Simulation summary

formula, symmetry, system, theory, remark, result, measured
Hf3Te4, "P63/m, #176", -, r2SCAN+rVV10, -, bulk modulus 56 GPa, -
TbCoSi, "Pnma, #62", -, r2SCAN, 4f levels left out, calculated energy gap 0.00 eV, -
K2CuTaSe4, Fddd, (013) surface, r2SCAN, -, surface formation energy 0.19 J/m^2, -
Nb3Ge2, "P4/mbm, #127", (211) surface, the study of adsorption in HSE06+D4 (starting from r2SCAN's structures), -, energy change on hydrogen adsorption using the HSE06 hybrid functional with Grimme's D4 dispersion -1.32 eV; energy change on nitrogen adsorption using the HSE06 hybrid functional with Grimme's D4 dispersion -2.46 eV; ΔE_H* − ΔE_N* at the HSE06-D4 level 1.13 eV, -
ReCo5Al4, "P4/mmm, #123", -, r2SCAN, -, volume 11.6 A^3/atom, -
Sc4TaN5, P63/mmc, -, r2SCAN+rVV10, -, volumetric mass density 6.51 g/cm^3; energy relative to competing phases 9 meV per atom; cohesive energy per atom 7.05 eV atom⁻¹; DOS(E_F) 0.06 per eV per atom, -
Sc4Pt3Zn, R-3m, -, r2SCAN, -, volume 17.9 A^3/atom, -
Sr3Si2As4, C2/c, "neutral Sr vacancy, Sr-rich", r2SCAN, -, ΔE_f 5.18 eV, -
LiNi2Cu3, "R-3m, #166", -, r2SCAN+rVV10, -, calculated energy gap 0.00 eV, -
Bi3SbS6, P21/m, -, r2SCAN, -, net magnetic moment μ 0.00 Bohr magnetons per atom, -
Ag2Au2In, "C2/c, #15", (010) surface, r2SCAN, -, surface formation energy 0.79 J/m^2, -
BaVN2, "Cmce, #64", -, r2SCAN, -, optical dielectric constant calculated with r2SCAN 13.78, -
FeCo3Al2, "P4/mmm, #123", (102) surface, RPBE, -, surface formation energy 2.17 J/m^2, -
ZnMnO(AsO4), Pnma, -, r2SCAN+U, -, volumetric mass density 4.50 g/cm^3; energy relative to competing phases 26 meV per atom, -
TiMoRe2, Fm-3m, (311) surface, r2SCAN+rVV10, -, work function φ 4.03 eV, -
KNaGdTaO5, "P4/nmm, #129", (001) surface, r2SCAN, -, surface formation energy 0.65 J/m^2, -
Nd2SiP, Cmcm, -, HSE06, -, volumetric mass density 5.76 g/cm^3; energy relative to competing phases 6 meV per atom, -
Ba2Zn3Ga5, P-4m2, face: (0 0 1), r2SCAN+rVV10, -, surface energy of the most stable (001) termination 0.48 J/m^2; (001) work function for the energetically most favorable termination 2.16 eV, -
SrSb2, "P21/m, #11", -, r2SCAN+rVV10, -, volume 31.9 A^3/atom, -
Zn3Ni36RhO40, P-1, -, HSE06, -, volumetric mass density 6.89 g/cm^3; energy relative to competing phases 33 meV per atom, -
hR24-WB3, R-3m, (10-14) surface, r2SCAN+rVV10, -, work function φ 4.98 eV, -
BaZn2O3, "Cmc21, #36", -, r2SCAN, -, E_ST(h⁺) 0.093 eV; self-trapped hole (STH) level above E_v 0.73 eV, -
CsIn5S8, "C2/m, #12", -, r2SCAN, -, volume 24.4 A^3/atom, -
Ti3AlC2, P63/mmc, -, "r2SCAN, from the elastic constants", -, compressional wave speed in the polycrystal 9.09 km s⁻¹; polycrystalline shear wave velocity v_s 5.70 km s⁻¹; Θ_D (elastic) 800 K, "longitudinal speed of sound = 8.88 km/s (polycrystal, ultrasonic pulse-echo), transverse speed of sound = 5.44 km/s (polycrystal, ultrasonic pulse-echo), Debye temperature = 758 K (312 MAX phase, from elastic constants)"